First-principles data

## gallium arsenide (GaAs), +2% strain along the [111] axis, no transverse cell relaxation
MACE-MPA-0 (machine-learned potential) results
remark: without LO-TO splitting
highest optical phonon frequency at Γ: 242 cm-1
observed: unstrained GaAs (F-43m): highest zone-centre phonon 269.1 cm⁻¹ (polycrystal, 295 K, micro-Raman)

## intermetallic WCo2 in No. 227
EAM (force field) results
remark: without LO-TO splitting
highest optical phonon frequency at Γ: 435 cm-1

## intermetallic RhCo2Ni in No. 156
MACE-MPA-0 (machine-learned potential) results
remark: without LO-TO splitting
highest optical phonon frequency at Γ: 250 cm-1

## SnGe2SiO8 in No. 10, +1% (001) biaxial strain, out-of-plane dimension fixed
GGA-PBEsol results
remark: without LO-TO splitting
highest optical phonon frequency at Γ: 821 cm-1

## willemite-II Si3N4 in No. 220, under uniaxial strain of -2% in the [111] direction
GGA-PBEsol results
remark: without LO-TO splitting
highest optical phonon frequency at Γ: 942 cm-1
observed: unstrained Si3N4 (beta, P63/m): highest zone-centre phonon 1045 cm⁻¹ (ceramic, 300 K, micro-Raman)

## lithium silver chloride (LiAgCl2) in No. 166, under uniaxial strain of -0.8% in the [1-100] direction
SevenNet-l3i5 (machine-learned potential) results
remark: without LO-TO splitting
highest optical phonon frequency at Γ: 255 cm-1

## 3R-MoS2 in No. 160, 2 GPa
PET-MAD-S 1.6+D3(BJ) (machine-learned potential) results
remark: without LO-TO splitting
highest optical phonon frequency at Γ: 442 cm-1
observed: MoS2 (P63/mmc) at ambient pressure: highest zone-centre phonon 470 cm⁻¹ (300 K, infrared reflectivity)

## alpha-CsCl, biaxially strained by -0.75% in the (001) plane
GGA-PBE results
remark: without LO-TO splitting
highest optical phonon frequency at Γ: 78 cm-1
observed: CsCl (Pm-3m): highest zone-centre phonon 101 cm⁻¹ (film, far-infrared transmission)

## tetragonal CsO2 in No. 139, biaxially strained by -2.4% in the (001) plane
PET-OMAD-S (machine-learned potential) results
remark: without LO-TO splitting
highest optical phonon frequency at Γ: 1185 cm-1
observed: unstrained CsO2 (I4/mmm): highest zone-centre phonon 1134 cm⁻¹ (powder, 295 K, Raman)

## titanium nickel silicide (TiNiSi4) in No. 166
MACE-MPA-0 (machine-learned potential) results
remark: without LO-TO splitting
highest optical phonon frequency at Γ: 367 cm-1

## lithium tantalum oxide (Li5TaO5) in No. 12
GGA-PBEsol results
remark: without LO-TO splitting
highest optical phonon frequency at Γ: 741 cm-1

## copper indium scandium oxide (Cu2InScO4) in No. 164
MACE-MPA-0 (machine-learned potential) results
remark: without LO-TO splitting
highest optical phonon frequency at Γ: 679 cm-1